Simulation summary

formula & symmetry & case & method & remark & result & observed \\
\hline
Al$_5$InAs$_3$P$_3$ & P3m1, #156 & -3% biaxial strain in the (0001) plane & DFT-PBEsol & - & strain energy per atom 21.44 meV/atom; ⟨σ$_∥$⟩ (tension positive) -5.302 GPa & - \\
Cu$_2$MgGeTe$_2$Se$_2$ & Fmm2, #42 & - & HISS & - & calculated band gap 1.33 eV & - \\
AlNbZrC & P$\bar{3}$m1, #164 & - & DFT (r2SCAN) & - & DOS within ~0.2 eV of E$_F$ 0.328 states/eV per atom & - \\
AuRu$_2$Y$_3$ & P4/mmm, #123 & +3% uniaxial strain along [100] & hybrid DFT (HSE06) & - & DOS within ~0.2 eV of E$_F$ 0.439 states/eV per atom & - \\
Zn$_2$Sc & P$\bar{6}$2m, #189 & - & DFT-PBEsol & - & average volume per atom 16.6 Å³ per atom & - \\
Hg4MgS5 & R3m & - & HISS & - & calculated direct band gap 1.175 eV & - \\
Zr$_3$Mg & Pm$\bar{3}$m, #221 & - & DFT (r2SCAN) & - & average volume per atom 22.5 Å³ per atom & - \\
Al$_3$GaN$_3$P & Amm2, #38 & - & DFT-PBEsol & - & ΔE$_f$ -0.85 eV/atom & - \\
SbCu & P6$_3$/mmc, #194 & - & TM & - & average volume per atom 18.6 Å³ per atom & - \\
CuPdLa$_2$Ge$_2$ & P$\bar{6}$m2, #187 & +0.8% uniaxial strain along [1-100] & DFT (LDA) & - & DOS within ~0.2 eV of E$_F$ 0.617 states/eV per atom & - \\
copper germanium telluride & Imm2, #44 & +2% biaxial strain in the (010) plane & DFT (r2SCAN) & - & average volume per atom 27.5 Å³ per atom & - \\
Fr2Mn2BrCl5 & Amm2 & +2.4% uniaxial strain along [100] & DFT (r2SCAN) & not the ground state & net magnetic moment μ 1.00 μB per atom & - \\
W2VSi2Ge & Cmmm & on the lattice of Ti2VSi2Ge & hybrid DFT (HSE06) & - & DOS within ~0.2 eV of E$_F$ 0.501 states/eV per atom & - \\
LiIn2AsS2 & I-4m2 & - & DFT (LDA) & doubtful: it includes the strain energy of another functional's geometry & ΔE$_f$ -0.72 eV/atom & - \\
Co$_2$SrAs$_2$ & I4/mmm, #139 & - & SCAN & - & calculated band gap 0.00 eV & - \\
CrB-type niobium monoboride & Cmcm, #63 & -0.8% biaxial strain in the (001) plane & DFT-PBEsol & - & average volume per atom 11.1 Å³ per atom & unstrained NbB (Cmcm): volume = 11.39 Å³/atom (diffraction) \\
AgYSrS$_2$Se & Cmcm, #63 & - & r2SCAN+rVV10+SOC & - & m$_e$* 0.82 m_e & - \\
CrPd2 & Fmmm & - & DFT-PBEsol & - & polycrystalline longitudinal sound velocity 5.381 km/s; S-wave velocity of the polycrystalline material 2.929 km/s; θ$_D$^el 405.5 K & - \\
Rh$_3$Nb$_2$Mg & P4/mmm, #123 & - & DFT (r2SCAN) & - & crystallographic density D$_x$ 9.315 g cm⁻³; ⟨d$_{NN}$⟩ 2.725 Å; a-axis lattice constant 2.934 Å; cell length c 10.74 Å; ⟨d⟩ from the Nb site to its 8 NNs 2.757 Å & - \\
BeMg$_2$Se$_3$ & Cc, #9 & - & hybrid DFT (HSE06) & - & ΔE$_f$ -1.21 eV/atom & - \\
ordered Cd$_{0.5}$Hg$_{0.5}$Te & P$\bar{4}$m2, #115 & 4 + 4 superlattice & GW (G0W0@r2SCAN) & - & calculated band gap 0.46 eV & - \\
HfTa2W3 & Amm2 & on the lattice of TiTa2W3 & hybrid DFT (HSE06) & - & DOS within ~0.2 eV of E$_F$ 0.687 states/eV per atom & - \\
SnIrTiLi & F$\bar{4}$3m, #216 & - & AM05 & - & average volume per atom 15.2 Å³ per atom & - \\
CdLiPSe$_4$ & I$\bar{4}$, #82 & - & hybrid DFT (HSE06) & - & calculated band gap 2.82 eV & - \\
Sn$_2$Au$_2$CuAg$_3$ & Amm2, #38 & on the lattice of Ag3CuNi2Sn2 & DFT-PBEsol & - & e-ph coupling constant 0.271; 300 K electron mean free path 15.75 nm & - \\
InBa$_2$O$_3$Cl & P4/nmm, #129 & - & DFT-PBEsol & - & average volume per atom 18.9 Å³ per atom & - \\
Pd$_2$HfLa & P4/mmm, #123 & - & hybrid DFT (HSE06) & - & calculated band gap 0.00 eV & - \\
zinc silicon nitride & R3m, #160 & at 6 GPa & DFT (LDA) & - & calculated band gap 0.97 eV & - \\
AgNiPt$_8$ & P2/m, #10 & - & optPBE-vdW & - & average volume per atom 15.6 Å³ per atom & - \\
AgZr$_2$Sc$_2$ & I4/mmm, #139 & - & revTPSS & - & DOS within ~0.2 eV of E$_F$ 1.245 states/eV per atom & - \\
InB4N5 & Imm2 & - & PET-OMAD-S (machine-learned potential) & without LO-TO splitting & highest optical phonon frequency at Γ 1110 cm⁻¹ & - \\
Hf$_2$FeLiO$_6$ & R3, #146 & on the lattice of LiFeTi2O6 & Hartree-Fock & - & net magnetic moment μ 0.50 μB per atom & - \\